Measurements on Pt3Fe (Pm-3m) find a volume of 14.42 Å³/atom (diffraction). PBEsol gives L12 Pt3Fe a cell volume per atom of 14.3 Å3/atom. Experimentally, Na3Sb (P63/mmc) has a band gap of 1.1 eV (hexagonal, Na3As type, n-type). HSE06 with spin-orbit coupling predicts that Na3As-type sodium antimonide (on the r2SCAN+rVV10 structure) has a computed E_g of 0.84 eV. Measurements on LaVO4 (P21/c) find a volume of 13.90 Å³/atom (293 K, diffraction). vdW-DF-cx predicts that monoclinic lanthanum vanadate has a cell volume per atom of 13.7 Å3/atom. When BaMoO4 (I41/a) is measured, the optical gap is 4.3 eV (scheelite, powder, solid-state synthesis at 900 C, crystallite size 154 nm, UV-Vis absorption). vdW-DF-cx gives scheelite-type barium molybdate a computed minimum direct band gap of 4.03 eV. In the lab, V6O13 (C2/m) shows a = 11.922, b = 3.68, c = 10.138 Å (on the paper's own axes). RPBE predicts that V6O13 (space group C2/m) (remark: it relaxed far from the starting structure) has an a of 11.862 Å, a lattice parameter b of 3.654 Å, a lattice constant c of 12.608 Å and a ∠(a, c) of 99.21 °. When Ru3Ba4O10 (Cmce) is measured, the bulk modulus is 113.3 GPa (X-ray diffraction to 5.4 GPa). vdW-DF3-opt2 predicts that Ru3Ba4O10 (space group Cmce) has a bulk modulus of 110 GPa. Measurements on Cu2ZnGeSe4 (I-42m) find a volume of 21.73 Å³/atom (diffraction). PBE+D3 predicts that stannite Cu2ZnGeSe4 (space group I-42m) has a cell volume per atom of 21.6 Å3/atom. In the lab, V4Ba3O13 (C2/c) shows a = 16.107, b = 8.949, c = 10.171 Å (powder XRD, on the paper's own axes). LDA gives V4Ba3O13 (space group C2/c) an a of 15.663 Å, a lattice parameter b of 8.668 Å, a lattice constant c of 10.007 Å and a ∠(a, c) of 111.90 °. Measurements on VCu2RbS4 (Ama2) find a band gap of 1.45 eV (optical measurement). MS2 predicts that VCu2RbS4 (space group Ama2) has a computed E_g of 1.39 eV. B3LYP predicts that B2 IrY (space group Pm-3m) (remark: in its own antiferromagnetic order) has a net spin moment of 0.00 Bohr magnetons per atom. PBE0 predicts that ferberite (FeWO4) (space group P2/c) (on the r2SCAN+U structure) has a computed minimum direct band gap of 3.08 eV. HSE06 gives double perovskite barium zinc tungstate (on the r2SCAN structure) a computed E_g of 4.50 eV. PBE gives scheelite hafnium germanate a C33 of 295 GPa, a C44 of 69.3 GPa and a C66 of 98.1 GPa. BLYP gives K2CrO4 (space group Pnma) (remark: it relaxed far from the starting structure) a computed minimum direct band gap of 2.88 eV. PBEsol gives skutterudite Fe4CeP12 a cell volume per atom of 13.4 Å3/atom. PBEsol gives Mn2Al3Si3O14H3 (space group P2_1/m) an a of 8.646 Å, a lattice parameter b of 5.751 Å, a lattice constant c of 9.639 Å and a ∠(a, c) of 109.29 °. Experiment gives TiNiSn (F-43m) a = 5.937 Å (diffraction). revPBE predicts that half-Heusler titanium nickel tin (space group F-43m) has an a of 5.986 Å. PBE0 gives trigonal lithium hexafluorozirconate a formation enthalpy of -3.59 eV atom⁻¹. Experimentally, Cu2ZnSnSe4 (I-4) has a band gap of 1.0 eV (direct). PBE0 predicts that Cu2ZnSnSe4 (CZTSe) (space group I-42m) has a computed E_g of 1.32 eV. As measured, Zr (P63/mmc) has a shear modulus of 35.8 GPa (polycrystal), a Young's modulus of 94.5 GPa (hcp, average), a Poisson's ratio of 0.33 (hcp, polycrystal, 97.6% purity, textured), a C11 of 144 GPa, a C12 of 73.04 GPa (hcp, single crystal, 298 K) and a C13 of 65.3 GPa (single crystal, 298 K). HSE06 predicts that hexagonal close-packed zirconium has an orientation-averaged shear modulus G of 52.6 GPa, an E (polycrystalline average) of 134 GPa, a ν (polycrystalline) of 0.274, a C11 of 171 GPa, a C12 of 61.2 GPa and a C13 of 61.5 GPa. In experiments on CuTe (Pmmn), a = 3.15 Å (powder X-ray diffraction, on the paper's own axes). BEEF-vdW predicts that orthorhombic copper monotelluride has an a of 3.269 Å, a lattice parameter b of 4.074 Å and a lattice constant c of 7.389 Å. r2SCAN+D3 gives perovskite erbium orthoferrite (remark: in its own antiferromagnetic order; 4f moments left out) a net spin moment of 0.00 Bohr magnetons per atom. BEEF-vdW predicts that double perovskite Ba2MgWO6 (space group Fm-3m) has a formation enthalpy of -2.80 eV atom⁻¹. Measurements on FeBaF4 (Cmc21) find a volume of 15.33 Å³/atom (diffraction). PBE0 predicts that FeBaF4 (space group Cmc2_1) has a cell volume per atom of 15.5 Å3/atom. Experimentally, TiN (Fm-3m) has a = 4.23 Å. r2SCANh gives rock-salt TiN (space group Fm-3m) an a of 4.220 Å. PBE0 gives inverse spinel cobalt ferrite (space group Imma) (remark: in the model cell's axes, which needn't be the real crystal's) a C11 of 319 GPa, a C12 of 122 GPa, a C13 of 153 GPa, a C33 of 274 GPa, a C44 of 84.4 GPa and a C66 of 57.7 GPa. When LiNbO3 (R3c) is measured, the formation enthalpy is -1342 kJ/mol (rhombohedral, powder, 298 K, oxide melt solution calorimetry with thermochemical cycle). HSE06 gives rhombohedral lithium niobate (space group R3c) a formation enthalpy of -2.66 eV atom⁻¹. Measurements on GaPd (P213) find a formation enthalpy of -143.2 kJ/mol (powder, direct synthesis calorimetry). optB88-vdW gives GaPd (space group P2_13) a formation enthalpy of -0.60 eV atom⁻¹. Experiment gives LiFePO4 (Pnma) a saturation moment per atom of 0.6286 μB (orthorhombic olivine, single crystal, in a saturating field, 5 K, pulsed-field magnetization). vdW-DF2 predicts that alpha-LFP (remark: in its own antiferromagnetic order) has a net spin moment of 0.00 Bohr magnetons per atom. In experiments on RbCl (Fm-3m), the bulk modulus is 15.6 GPa (rocksalt, 293 K). RPBE predicts that B1 rubidium chloride has a bulk modulus of 11 GPa. PBE+U gives TiNiSb (space group F-43m) a net spin moment of 0.00 Bohr magnetons per atom. When Sr2Si5N8 (Pmn21) is measured, the optical gap is 4.4 eV (approximate, reflection spectrum). LC-ωPBE predicts that Sr2Si5N8 (space group Pmn2_1) (on the r2SCAN structure) has a computed minimum direct band gap of 9.76 eV.